First-principles data

1. CaCdSn (P-62m): DFT (r2SCAN) resistivity times mean free path along worst axis 161 ×10⁻¹⁶ Ω m²
2. La$_{2}$Rh$_{3}$ZnSi$_{4}$ (P-4m2): DFT (r2SCAN) permittivity at 633 nm (ε1) -2.6, permittivity at 633 nm (ε2) 12
3. LaGa2 (P6/mmm): DFT (r2SCAN) interband ε2 (3 eV) 15, interband ε2 (5 eV) 9.3
4. Bi$_{2}$CuS$_{4}$ (Pnma): r2SCAN+rVV10 states at the Fermi level per eV per atom of its element (Bi 6s) 0.16, states at the Fermi level per eV per atom of its element (Bi 6p) 0.067, states at the Fermi level per eV per atom of its element (Cu 3d) 0.86, states at the Fermi level per eV per atom of its element (S 3p) 0.72
5. LaCrAsO (P4/nmm): DFT (r2SCAN) largest spin moment within a sphere 3.09 μB [expt.: ordered moment 1.57 μB (ZrCuSiAs-type tetragonal, for Cr, 300 K, powder neutron diffraction)]
6. Sr$_{3}$InGa (Cmcm): DFT (r2SCAN) elastic constant (C11) 50.7 GPa, elastic constant (C12) 12.7 GPa, elastic constant (C13) 8.6 GPa, elastic constant (C22) 33.3 GPa, elastic constant (C23) 13.8 GPa, elastic constant (C33) 51.8 GPa
7. In$_{5}$Se$_{5}$Cl (P2$_{1}$/m): hybrid DFT (HSE06) calculated least direct gap 1.47 eV, calculated band gap with spin-orbit coupling 1.39 eV
8. MgFe$_{4}$B$_{4}$ (P4$_{2}$/n): DFT (r2SCAN) calculated band gap 0.00 eV
9. KNa$_{2}$IrN$_{2}$ (Pnnm): DFT (r2SCAN) energy above hull 14 meV/atom, cohesive energy 3.46 eV/atom, density 4.33 g/cm³, formation energy with spin-orbit coupling -0.173 eV/atom
10. Sc$_{2}$PtSn$_{2}$ (C2/m): DFT (r2SCAN) nearest neighbours (Pt–Sn) 2.65 Å, nearest neighbours (Sc–Pt) 2.85 Å
11. tau-boride Hf$_{2}$Co$_{21}$B$_{6}$: DFT (r2SCAN) formation energy -0.22 eV/atom
12. BiSc4Te3 (Cmmm): r2SCAN+rVV10 colour CIELAB (L*) 60, colour CIELAB (a*) 2, colour CIELAB (b*) -7, colour CIELAB (C*) 7